1. LiZnN (F-43m), +1.6% biaxial strain in the (110) plane: GW (G0W0@PBE) calculated smallest direct gap 1.221 eV [measured: unstrained LiZnN (F-43m): band gap 1.98 eV (photoacoustic spectroscopy)]
2. ordered W0.5Mo0.5O3 (P4mm): PET-OMAD-S (machine-learned potential) energy relative to the P4/nmm order with 100% unlike pairs -2.269 meV/atom
3. MnFeC2O6 (R-3): r2SCAN+rVV10 (remark: doubtful: it includes the strain energy of another functional's geometry) energy of formation -1.6 eV per atom
4. Li3Hg (Fm-3m): PET-OMat-S (machine-learned potential) volume 17 Å³ per atom [measured: volume 17.65 Å³/atom (diffraction)]
5. PbHfO3 (R3m), +2% biaxial strain in the (0001) plane, other dimensions held: PET-OMat-S (machine-learned potential) energy relative to the unstrained cell 11.81 meV/atom, mean in-plane stress, positive in tension 6.201 GPa
6. SrTiO3 (R3m), +2.25% biaxial strain in the (11-20) plane, other dimensions held: GW (G0W0@PBE) (remark: doubtful: the cells may differ in a second way, such as a distortion that only some of them made, so their differences needn't come from the stated change) calculated smallest direct gap 4.583 eV [measured: unstrained SrTiO3 (cubic perovskite): smallest direct gap 3.75 eV (Γ-Γ)]
7. phenacite-type Ge3N4, biaxially strained by +1.5% in the (0001) plane: PBE0@PBE calculated smallest direct gap 3.801 eV
8. Zr3CN (R3c): PET-OMat-S (machine-learned potential) volume 15 Å³ per atom
9. Er2VC2 (Pnma): DFT (PBE) energy of formation -0.3 eV per atom
10. TaTe4 (P4/mcc): WC volume 29 Å³ per atom [measured: TaTe4 (P4cc): volume 28.89 Å³/atom (diffraction)]
11. ReSTe (P6_3mc): vdW-DF2 (remark: doubtful: it relaxed to a cell whose proportions differ from the given one's by over 8%) volume 25 Å³ per atom [measured: ReSTe (F-43m): volume 21.11 Å³/atom (296 K, diffraction)]
12. BiSb3Se4Te2 (Pm): HSEsol calculated band gap 0.5 eV
13. Cu2CdPb (Fm-3m): DFT (PBEsol) elastic constant C44 0.51 GPa, Poisson's ratio (Hill average) 0.495, longitudinal speed of sound in a polycrystal 2.800 km/s, transverse speed of sound in a polycrystal 0.264 km/s, elastic Debye temperature 34.51 K
14. BaMn2Sb2 (I4/mmm): DFT (PBEsol) (remark: not the ground state) density of states within about 0.2 eV of the Fermi level 0.878 states/eV per atom, spin polarisation near the Fermi level -41.44 %, largest spin moment on one atom 3.381 μB [measured: ordered moment 3.83 μB (tetragonal ThCr2Si2-type, single crystal, for Mn, 6 K, single-crystal neutron diffraction)]
15. C15 LaIr2, +1.2% axial strain in the [110] direction: DFT (PBEsol) (remark: doubtful) density of states within about 0.2 eV of the Fermi level 0.545 states/eV per atom
16. Cr4GaSiC2 (P-6m2): PET-OMat-S (machine-learned potential) lowest optical phonon at the zone centre (negative if imaginary) 98.40 cm⁻¹
17. PtCoAl (P3m1): PET-OMat-S (machine-learned potential) volume 14 Å³ per atom
18. TaSi5C6 (P3m1), -2.4% biaxial (11-20) strain at constant perpendicular cell length: GFN1-xTB (tight binding) density of states within about 0.4 eV of the Fermi level 0.217 states/eV per atom, energy relative to the unstrained cell 20.31 meV/atom, mean in-plane stress, positive in tension -12.25 GPa
19. AgHV2O6 (R3): B3LYP calculated band gap 2.4 eV
20. CsSr2AsCl2 (P-6m2): DFT (r2SCAN) volume 34 Å³ per atom
21. Y2ScInN4 (C2/m), -2.4% uniaxial strain along [001]: r2SCAN0 calculated smallest direct gap 3.330 eV
22. CdHgZnSe3 (P3m1): DFT (PBE) elastic constant C44 14.50 GPa, Poisson's ratio (Hill average) 0.341, longitudinal speed of sound in a polycrystal 3.361 km/s, transverse speed of sound in a polycrystal 1.650 km/s, elastic Debye temperature 181.7 K
23. Ga2Al2N3P (Pm): DFT (PBEsol) density 4.273 g/cm³, mean distance to the nearest neighbour 1.966 Å, lattice constant a 5.417 Å, lattice constant b 3.314 Å, lattice constant c 5.766 Å, β of the conventional cell 90.01 °
24. HgMnSSe (Cm): TPSS largest spin moment on one atom 4.167 μB